We ran HSE06 on a Zn₂VO₄(100) slab (C2/m) (5.1 Å thick film) and found that its E_vac − E_VBM is 6.33 eV. When a CsLaSTe(11-20) slab (R3m) (8.9 Å thick film) is calculated with HISS, the E_vac − E_VBM is 4.76 eV. We ran HSE03 on a sheet of CdI2 (P-3m1) (2 layers) and found that its E_vac − E_VBM is 6.87 eV. We ran SOGGA on a slab cut parallel to the (001) plane of LiCaAs (≈8 Å thick, Ca → Ba substitution at the outermost Ca sites) and found that its E_vac − E_VBM is 1.84 eV. We ran r2SCAN on a slab cut parallel to the (010) plane of MgCdS₂ (roughly 13 angstroms thick) and found that its E_vac − E_VBM is 5.50 eV. We ran HSE06 on the (11-20) surface of AlGeP (P3m1) (9.8 Å film) and found that its E_vac − E_VBM is 5.39 eV. When a Ga₅PSb₄(010) slab (Imm2) (10.6 Å thick film) is calculated with PBEsol, the E_vac − E_VBM is 4.53 eV. We ran HSE06+D3 on a 2D slab of ZrTeS₄ (P2/m) (4L) and found that its E_vac − E_VBM is 6.23 eV. When an α-PbO2-type tin dioxide(110) slab (11.0 Å thick film) is calculated with HSE06, the E_vac − E_VBM is 8.31 eV. When SnO2 (rutile, P42/mnm) is measured, the ionisation energy is 8.5 eV. We ran PBEsol+D3 on a full-Heusler Ba₂AuSb(110) slab (11.5 Å thick film) and found that its E_vac − E_VBM is 3.12 eV. When a NaBaHgBi(110) slab (F-43m) (11.3 Å thick film) is calculated with PBEsol, the E_vac − E_VBM is 3.25 eV. When a CaLa₂ZrO₆(010) slab (P2₁/c) (12.0 Å thick film) is calculated with HSE06, the E_vac − E_VBM is 6.19 eV.